DFT results

Task: estimate the PW91 result for BiTl$_2$Rb (space group Fm$\bar{3}$m, #225) (using the KTl$_2$Bi cell parameters).
Answer: lowest optical phonon at the zone centre (negative if imaginary) 56.36 cm⁻¹

Task: estimate the DFT-PBE result for Ag$_3$Ni (space group Pm$\bar{3}$m, #221) (using the PtAg$_3$ cell parameters).
Answer: bulk modulus 76 GPa

Task: estimate the LDA (VWN) result for ZnMgO$_2$ (space group Pmma, #51) (under biaxial strain of +2% in the (100) plane).
Answer: calculated smallest direct gap 2.257 eV
When ZnMgO2 (alloy, P63mc) is measured, the band gap is 4.5 eV (film).

Task: estimate the DFT-PBE result for SnRb$_4$O$_4$ (space group P$\bar{1}$, #2).
Answer: calculated band gap 2.15 eV

Q: What does HSE06@PBE give for GaAl$_2$InS$_6$ (space group R3, #146)?
A: The calculated smallest direct gap is 2.979 eV.

Task: estimate the GFN1-xTB (tight binding) result for Mo$_4$SSe$_7$ (space group Pm, #6) (+1.2% uniaxial deformation along [100]) (remark: doubtful: it relaxed to a cell whose proportions differ from the given one's by over 8%).
Answer: volume 20.1 Å³/atom

Task: estimate the DFT-PBEsol result for GeSiN$_2$O (space group Cm, #8).
Answer: volume 12.9 Å³/atom

Task: estimate the DFT-PBE result for Al$_2$In$_4$N$_3$P$_3$ (space group Cm, #8) (+6.75% shear, axes [010] and [100]).
Answer: density of states within about 0.4 eV of the Fermi level 0.106 states/eV per atom, energy relative to the unstrained cell 9.046 meV/atom and shear stress 2.329 GPa

Q: What does SevenNet-0 (machine-learned potential) give for CaRuO3 (space group Cmcm)?
A: The volume is 11.5 Å³/atom.
Measurements on CaRuO3 (Pnma) find a volume of 11.29 Å³/atom (diffraction).

Task: estimate the MACE-MPA-0+D3(BJ) (machine-learned potential) result for Sn$_3$TiSe$_8$ (space group P$\bar{3}$m1, #164) (remark: without LO-TO splitting).
Answer: highest zone-center phonon 234 cm-1

Task: estimate the Tersoff (force field) result for GeSi$_5$ (space group P3m1, #156) (at a pressure of 2 GPa).
Answer: volume 20.0 Å³/atom

Q: What does DFT-PBE give for Mg3ZnO4 (space group Cm)?
A: The lowest optical phonon at the zone centre (negative if imaginary) is 128.0 cm⁻¹, the mean electronic relative permittivity is 3.315 and the long-wavelength refractive index (mean over directions) is 1.821.

Q: What does DFT-PBEsol give for rock-salt YSe (under biaxial strain of -1% in the (001) plane)?
A: The density of states within about 0.2 eV of the Fermi level is 0.478 states/eV per atom, the mean Fermi velocity is 8.660 10⁵ m/s, the energy relative to the unstrained cell is 3.780 meV/atom and the mean in-plane stress, positive in tension is -2.504 GPa.

Task: estimate the DFT-PBEsol result for ZrSiO4 (space group P21/m).
Answer: mean distance from the Si site to its 5 nearest neighbours 1.738 Å

Task: estimate the PET-OMat-S (machine-learned potential) result for ZrTa3C4 (space group Pmm2).
Answer: lowest optical phonon at the zone centre (negative if imaginary) 51.52 cm⁻¹

Q: What does DFT-PBE give for NiNa$_2$O$_2$ (space group I4/mmm, #139)?
A: The magnetic moment is 0.40 μB/atom.

Task: estimate the DFT (r2SCAN) result for V$_3$Ag$_2$Y$_2$O$_{10}$ (space group I4/mmm, #139).
Answer: largest spin moment on one atom 0.970 μB

Task: estimate the DFT-PBEsol result for NiPd$_2$PtSi$_4$ (space group Pm, #6) (ε$_{biax}$ = +2% in the (001) plane, all other strains zero).
Answer: density of states within about 0.2 eV of the Fermi level 0.270 states/eV per atom

Q: What does DFT-PBE give for BiHfBaKO$_6$ (space group F$\bar{4}$3m, #216) (at a pressure of 12 GPa)?
A: The calculated band gap is 1.82 eV.

Task: estimate the DFT-PBEsol result for AlIn2GaO6 (space group R3) (-4.5% biaxial strain in the (0001) plane).
Answer: energy relative to the unstrained cell 58.68 meV/atom and mean in-plane stress, positive in tension -19.54 GPa

Task: estimate the DFT (r2SCAN) result for rock-salt TiN (space group Fm-3m).
Answer: density of states within about 0.2 eV of the Fermi level 0.408 states/eV per atom and mean Fermi velocity 7.307 10⁵ m/s

Task: estimate the HSE06@PBE result for AlGaInAs$_3$ (space group Imm2, #44) (-1.5% [010] uniaxial strain, lateral dimensions fixed).
Answer: calculated smallest direct gap 0.991 eV

Task: estimate the DFT (r2SCAN) result for Y2ScAlO6 (space group P-6m2) (+0.5% biaxial strain in the (0001) plane) (remark: without LO-TO splitting).
Answer: highest zone-center phonon 854 cm-1

Task: estimate the LAK result for SnGeSi$_6$ (space group R3m, #160) (remark: doubtful: it includes the strain energy of another functional's geometry).
Answer: formation energy 0.10 eV/atom